monoclinic Cu5Ag in P2/m, monoclinic | PBEsol | DOS within ~0.4 eV of E_F: 0.308 states/eV per atom | highest Γ-point phonon frequency of the simulation cell: 252.1 cm⁻¹
tetragonal Ta2VCu in P4_2/mmc, tetragonal | HSE06 | DOS within ~0.4 eV of E_F: 0.601 states/eV per atom | degree of spin polarisation around E_F: 17.73 % | largest on-site spin moment: 1.976 μB
hexagonal SrAg3Al2 in P6/mmm, hexagonal | PBEsol (remark: doubtful) | DOS within ~0.4 eV of E_F: 0.438 states/eV per atom
rhombohedral Ga7P2N4Sb in R3m, rhombohedral | r2SCAN+rVV10 | DOS within ~0.4 eV of E_F: 0.111 states/eV per atom
HfTaRh2 in P-1 | HSE06 | DOS within ~0.4 eV of E_F: 0.473 states/eV per atom | G_Hill: 50.01 GPa | Hill-averaged Young's modulus: 139.4 GPa | highest Γ-point phonon frequency of the simulation cell: 216.4 cm⁻¹ | VRH Poisson's ratio: 0.394 | speed of sound (longitudinal, polycrystalline): 4.511 km s⁻¹
theta-MnN in I4/mmm, +3% uniaxial strain along [110], other dimensions held | r2SCAN+rVV10 | DOS within ~0.4 eV of E_F: 0.298 states/eV per atom | largest on-site spin moment: 3.479 μB | strain energy per atom: 7.435 meV/atom | σ_uniaxial (tensile > 0): 8.357 GPa [observed: unstrained MnN (theta-MnN, tetragonally distorted NaCl type, I4/mmm): ordered moment 3.3 μB (for Mn, 300 K, neutron powder diffraction)]
orthorhombic Ca2Mg4PdPt3 in Amm2, orthorhombic | PBEsol | DOS within ~0.4 eV of E_F: 0.345 states/eV per atom | G_Hill: 25.74 GPa | Hill-averaged Young's modulus: 69.42 GPa | highest Γ-point phonon frequency of the simulation cell: 341.4 cm⁻¹ | alloy formation enthalpy from the I4/mmm parent compounds CaMg2Pt2 and CaMg2Pd2: -1.078 meV/atom | VRH Poisson's ratio: 0.348
trigonal W2RhCuAl8 in P312, trigonal | r2SCAN+rVV10 | DOS within ~0.4 eV of E_F: 0.477 states/eV per atom
orthorhombic NbVAl in Imma, orthorhombic | r2SCAN+SOC | DOS within ~0.4 eV of E_F: 0.828 states/eV per atom
orthorhombic Sr3Cu2O5 in Immm, orthorhombic | LDA | DOS within ~0.4 eV of E_F: 0.200 states/eV per atom
Y3ScC2 in R-3m | LDA (VWN) | DOS within ~0.4 eV of E_F: 0.851 states/eV per atom
orthorhombic ZrTiPd in Cmcm, orthorhombic | LDA (VWN) | DOS within ~0.4 eV of E_F: 0.810 states/eV per atom
hexagonal Nb2Se3Te in P-6m2, hexagonal | r2SCAN+rVV10 | DOS within ~0.4 eV of E_F: 0.773 states/eV per atom
cubic Co3Ge in Pm-3m, cubic | PBEsol | DOS within ~0.4 eV of E_F: 1.589 states/eV per atom | degree of spin polarisation around E_F: -36.62 % | highest Γ-point phonon frequency of the simulation cell: 310.8 cm⁻¹ | largest on-site spin moment: 0.526 μB
Ir2AgAuSn8 in I4/mmm | LDA | DOS within ~0.4 eV of E_F: 0.445 states/eV per atom
trigonal Zr2CN in P3m1, trigonal, fixed Ti2CN cell | r2SCAN | DOS within ~0.4 eV of E_F: 0.195 states/eV per atom